crystal, symmetry, method, bulk modulus [GPa], experiment
La4CuIn, P4/mmm, GGA-PBEsol, 25, -
Ag2ScInS4, I-4, WC, 68, -
B3 beryllium selenide, -, AFQMC, 82, "bulk modulus = 92.2 GPa (zinc blende (B3), powder, 300 K)"
Hg2MoWO8, C2, GGA-PBEsol, 72, -